Compound, Space group, Theory, Mean atomic volume [Å3/atom], experiment
Sc11Er5O24, "P-1, triclinic", PBEsol, 12.5, -
SnBrF, Aem2, r2SCAN, 24.6, -
BiSbTe2, "P3m1, trigonal", PBEsol, 32.4, -
LiCsBr2, "P4/nmm, tetragonal", r2SCAN+rVV10, 32.3, -
Ni3N, "R-3c, rhombohedral", r2SCAN, 9.7, -
(H3O)Cl, R3m, r2SCAN+rVV10, 10.8, -
Ag2CuTaTe4, P-42m, r2SCAN+rVV10, 29.7, -
PbBiInSe3, P3m1, r2SCAN, 29.1, -
Sn2InLa, "P4/mmm, tetragonal", r2SCAN, 27.5, -
LiBS4, "C2/c, monoclinic", r2SCAN, 18.9, -
InHf2B2, "P-6m2, hexagonal", r2SCAN+rVV10, 14.6, -
Tl3PO4, "P6_3, hexagonal", r2SCAN+rVV10, 18.6, -
Mg2CaSb2, "P-3m1, trigonal", r2SCAN, 28.5, volume 28.51 Å³/atom (diffraction)
InI2F, "P6_3/mmc, hexagonal", r2SCAN+rVV10, 30.9, -
GaTeI, "Pna2_1, orthorhombic", rev-vdW-DF2, 36.2, -
TiAl3-type Ga3Nb, -, r2SCAN, 15.7, volume 15.69 Å³/atom (diffraction)